Calculated properties

Formula & Symmetry & System & Theory & Result & experimental value \\
\hline
beta-Zr & Im-3m & - & DFT (LDA) & DOS within ~0.2 eV of E$_{F}$ 1.836 states/eV per atom; mean magnitude of the group velocity on the Fermi surface 4.030 10⁵ m/s & - \\
CaCo2P2 & I4/mmm & - & DFT (PBEsol) & DOS within ~0.2 eV of E$_{F}$ 0.572 states/eV per atom; spin polarization near E$_{F}$ 27.49 %; largest single-site spin moment (m$_{max}$) 0.516 μB; magnetocrystalline anisotropy K per atom (K > 0 for an easy axis) -0.021 meV/atom; magnetocrystalline anisotropy constant K (K > 0 for an easy axis) -0.242 MJ/m³; orbital moment m$_{orb}$ of the most strongly magnetic element 0.024 μB & ordered moment 0.32 μB (for Co, by neutron diffraction, on a powder) \\
YAgSi & P6$_{3}$/mmc, #194 & - & hybrid DFT (HSE06) & DOS within ~0.2 eV of E$_{F}$ 0.211 states/eV per atom; polycrystalline shear modulus in the Voigt-Reuss-Hill approximation 53.10 GPa; isotropic Young's modulus in the Voigt–Reuss–Hill (VRH) scheme 133.1 GPa; elastic stiffness c11 187.2 GPa; elastic stiffness c12 73.36 GPa; elastic stiffness c13 52.09 GPa & - \\
WCo$_{4}$Rh$_{4}$ & Cm, #8 & - & DFT (r2SCAN) & DOS within ~0.2 eV of E$_{F}$ 1.025 states/eV per atom; spin polarization near E$_{F}$ -44.59 %; largest single-site spin moment (m$_{max}$) 1.926 μB & - \\
TaCo$_{2}$ & Fd-3m, #227 & biaxially strained by +0.75% in the (001) plane & DFT (r2SCAN) & DOS within ~0.2 eV of E$_{F}$ 0.788 states/eV per atom; spin polarization near E$_{F}$ 23.42 %; largest single-site spin moment (m$_{max}$) 1.514 μB & - \\
UAuAs$_{2}$ & P4/nmm, #129 & - & hybrid DFT (HSE06) & DOS within ~0.2 eV of E$_{F}$ 0.322 states/eV per atom; spin polarization near E$_{F}$ 40.09 %; largest single-site spin moment (m$_{max}$) 2.018 μB & - \\
SmMn$_{2}$Sn$_{2}$ & I4/mmm, #139 & - & PBEsol+SOC & DOS within ~0.2 eV of E$_{F}$ 2.385 states/eV per atom; largest single-site spin moment (m$_{max}$) 5.419 μB; magnitude of the largest atomic orbital magnetic moment 1.902 μB & - \\
Co & Pm-3n & - & LAK & DOS within ~0.2 eV of E$_{F}$ 0.949 states/eV per atom; spin polarization near E$_{F}$ -74.40 %; largest single-site spin moment (m$_{max}$) 1.978 μB & Co (phase not stated): ordered moment 1.71 μB (for Co, net of 3d and 4s parts, neutron diffraction) \\